DFT results

DFT (r2SCAN) predicts that Cs2Mo3O9(TeO3) (P63) has a high-frequency dielectric constant ε∞ of 4.12, a lowest optical phonon frequency at Γ of 28 cm⁻¹, a frequency of the highest optical mode at the Γ point (LO–TO splitting included) of 947 cm⁻¹ and a mean polar phonon frequency of 96 cm⁻¹.

DFT (PBEsol) predicts that B2 IrAl (Pm-3m) has a phonon-limited resistivity along the most conductive direction at 300 K of 3.39 uOhm cm, a ρ_max/ρ_min over crystal directions of 1.00, a phonon-limited electrical resistivity at 77 K from the Ziman formula of 0.52 uOhm cm, a temperature coefficient of resistivity (TCR) due to electron-phonon scattering at 300 K of 0.38 % per K, a Drude scattering time τ at 300 K of 74.8 fs and a PBEsol plasma energy of 4.39 eV.

DFT (r2SCAN) predicts that beta′-AgZn (Pm-3m) has a volume of 15.5 A^3/atom. Experimentally, it has a volume of 15.72 Å³/atom (diffraction).

DFT (r2SCAN) predicts that Ca4Ga3Si5 (P-6m2) has a net transport spin polarization along the majority-spin direction of 0.0 %.